DFT results

Task: estimate the PW91 result for Pt2Al3 in P-3m1.
Answer: density of states within about 0.2 eV of the Fermi energy 0.177 states/eV per atom

Task: estimate the r²SCAN result for fcc gold.
Answer: Debye characteristic temperature from elastic data 129.6 K
As measured, it has a Debye temperature of 165 K (low-temperature value).

Q: What does HSE06@PBE give for CuAu-ordered AlGaAs2 in #115?
A: The theoretical VBM–CBM gap is 1.77 eV.

Q: What does GGA-PBEsol give for TiWHfC3 in #156?
A: The softest optical mode frequency at q = 0 (negative if unstable) is 95.60 cm^-1, the basal-plane resistivity due to electron-phonon scattering at 300 K is 75.22 micro-ohm cm, the e-ph resistivity at 300 K (I ∥ c) is 60.13 micro-ohm cm, the total EPC strength λ is 1.443 and the electron mean free path (EMFP) at 300 K is 3.488 nm.

Task: estimate the rev-vdW-DF2 result for hexagonal niobium diboride (+0.5% uniaxial strain along [0001]).
Answer: theoretical VBM–CBM gap 0.00 eV
Experiment gives unstrained NbB2 (P6/mmm) a band gap of 0 eV (a metal, no gap).

Task: estimate the DFT-LDA result for Ge2STe in R3m (+0.75% biaxial strain in the (0001) plane).
Answer: volume per atom 22.4 Å3/atom

Q: What does r²SCAN give for LaPd2Ge2 in I4/mmm?
A: The ρ_calc is 8.481 g/cc, the avg. NN distance r_NN is 2.689 Å, the lattice parameter a is 4.384 Å, the lattice parameter c is 10.13 Å and the mean bond length between the La site and its 16 nearest neighbours is 3.347 Å.
Measurements on LaPd2Ge2 (I4/mmm) find a = 4.338, c = 10.063 Å (CeAl2Ga2 type).

Task: estimate the DFT-LDA result for barium digermanide in #164.
Answer: volume per atom 26.3 Å3/atom
Experiment gives BaGe2 (I41/amd) a volume of 27.93 Å³/atom (diffraction).

Task: estimate the SevenNet-l3i5 (machine-learned potential) result for VWN in #160 (remark: without LO-TO splitting).
Answer: highest phonon wavenumber at q = 0 (without LO–TO splitting) 468 cm^-1

Task: estimate the GGA-PBE result for zinc germanium nitride in #166 (+2.4% biaxial strain in the (0001) plane).
Answer: electron effective mass m* 0.54 m0

Task: estimate the r²SCAN result for RuNbWTa in #216.
Answer: electron-phonon resistivity at 300 K 18.1 micro-ohm cm

Q: What does GGA-PBEsol give for GeSiC2 in #115 (+1% biaxial strain in the (100) plane)?
A: The bulk modulus is 190 GPa.

Q: What does r²SCAN give for sudburyite (palladium antimonide) in #194?
A: The basal-plane resistivity due to electron-phonon scattering at 300 K is 14.09 micro-ohm cm, the e-ph resistivity at 300 K (I ∥ c) is 15.78 micro-ohm cm, the total EPC strength λ is 0.531 and the electron mean free path (EMFP) at 300 K is 7.595 nm.

Task: estimate the GW (G0W0@PBE) result for ZnBeS2 in #156 (+3% uniaxial strain along [0001], other dimensions held).
Answer: theoretical VBM–CBM gap 4.24 eV

Q: What does PET-OMAD-S (machine-learned potential) give for anatase TiO2 in I41/amd?
A: The bulk modulus is 190 GPa.
Experiment gives it a bulk modulus of 179 GPa (anatase).

Q: What does PET-OMat-S+D3(BJ) (machine-learned potential) give for B4C3 in #166?
A: The volume per atom is 6.2 Å3/atom.

Q: What does GGA-PBEsol give for Zn2MgSSe2 in #119?
A: The harmonic average of the effective mass of holes over crystal directions is 0.348 m0, the G_Hill is 23.08 GPa, the VRH Young's modulus is 61.66 GPa, the elastic tensor component C11 is 103.0 GPa and the elastic tensor component C12 is 30.87 GPa.

Q: What does WC give for AlB2-type tantalum diboride (+3.6% shear strain between [1-100] and [0001])?
A: The density of states within about 0.2 eV of the Fermi energy is 0.318 states/eV per atom and the ⟨v_F⟩ is 8.850 10⁵ m/s.

Task: estimate the PET-OMAD-S (machine-learned potential) result for Al3GaAs4 in #215 (remark: without LO-TO splitting).
Answer: highest phonon wavenumber at q = 0 (without LO–TO splitting) 362 cm^-1

Task: estimate the DFT-LDA result for GaIrLi2 in #216.
Answer: volume per atom 12.7 Å3/atom
Measurements on GaIrLi2 (Fm-3m) find a volume of 13.77 Å³/atom (diffraction).

Q: What does GGA-PBEsol give for WZ aluminum arsenide?
A: The harmonic average of the effective mass of holes over crystal directions is 0.280 m0, the G_Hill is 38.20 GPa, the VRH Young's modulus is 97.43 GPa, the elastic tensor component C11 is 128.5 GPa and the elastic tensor component C12 is 50.40 GPa.
Experimentally, AlAs (F-43m) has a shear modulus of 42.4 GPa and a Young's modulus of 116 GPa.

Task: estimate the GGA-PBE result for B2 CuPd (+2.4% biaxial strain in the (001) plane).
Answer: ⟨v_F⟩ 3.637 10⁵ m/s, directionally averaged bare plasma frequency 5.561 eV, in-plane Drude plasma frequency 5.441 eV, ω_p ∥ c 5.792 eV, direction-averaged ρλ 10.16 10⁻¹⁶ Ω m² and ρλ perpendicular to the c-axis 10.48 10⁻¹⁶ Ω m²

Q: What does GGA-PBEsol give for SiGeO4 in #65?
A: The electron effective mass m* is 0.34 m0.

Q: What does GGA-PBEsol give for Ba2SeS in #123?
A: The bulk modulus is 43 GPa.

Task: estimate the PET-OMAD-S (machine-learned potential) result for Al2IrRh in #123.
Answer: volume per atom 13.2 Å3/atom

Q: What does GGA-PBEsol give for fcc copper (at 16 GPa)?
A: The electron-phonon resistivity at 300 K is 1.4 micro-ohm cm.
In experiments on Cu (Fm-3m) at ambient pressure, the resistivity is 1.724 μΩ cm (293 K).

Q: What does GGA-PBEsol give for half-Heusler PtScSb?
A: The Voigt-Reuss-Hill Poisson ratio ν_VRH is 0.297, the speed of sound (longitudinal, polycrystalline) is 4.628 km s⁻¹, the polycrystalline transverse sound velocity is 2.487 km s⁻¹ and the Debye characteristic temperature from elastic data is 299.9 K.

Q: What does AM05 give for titanium in #229?
A: The volume per atom is 16.5 Å3/atom.
Experimentally, it has a volume of 17.68 Å³/atom (298 K, diffraction).

Task: estimate the PET-OMAD-S (machine-learned potential) result for ZrLu2B6 in #166.
Answer: heat of formation -0.78 eV per atom

Task: estimate the GGA-PBE result for wurtzite aluminum nitride in #186 (at 2 GPa) (remark: without LO-TO splitting).
Answer: highest phonon wavenumber at q = 0 (without LO–TO splitting) 716 cm^-1
When AlN (F-43m) is measured, the highest zone-centre phonon is 646 cm⁻¹ (film, infrared spectroscopic ellipsometry).

Q: What does GGA-PBEsol give for periclase (magnesium oxide)?
A: The G_Hill is 124.9 GPa, the VRH Young's modulus is 296.5 GPa, the elastic tensor component C11 is 292.0 GPa, the elastic tensor component C12 is 90.35 GPa and the elastic tensor component C44 is 144.2 GPa.
When it is measured, the shear modulus is 130.8 GPa (periclase, single crystal, 298 K, Hill average from single-crystal moduli), the Young's modulus is 320 GPa (cubic), the C11 is 297.08 GPa (single crystal, 298 K), the C12 is 96 GPa and the C44 is 155 GPa (rocksalt (cubic periclase), single crystal, 300 K, Brillouin light scattering).

Task: estimate the r²SCAN result for YCu in Pm-3m.
Answer: elastic tensor component C44 37.20 GPa, directionally averaged bare plasma frequency 5.361 eV, direction-averaged ρλ 11.27 10⁻¹⁶ Ω m², Voigt-Reuss-Hill Poisson ratio ν_VRH 0.290, speed of sound (longitudinal, polycrystalline) 4.514 km s⁻¹ and polycrystalline transverse sound velocity 2.456 km s⁻¹
Measurements on it find a C44 of 31.9 GPa and a Poisson's ratio of 0.3 (from measured elastic constants).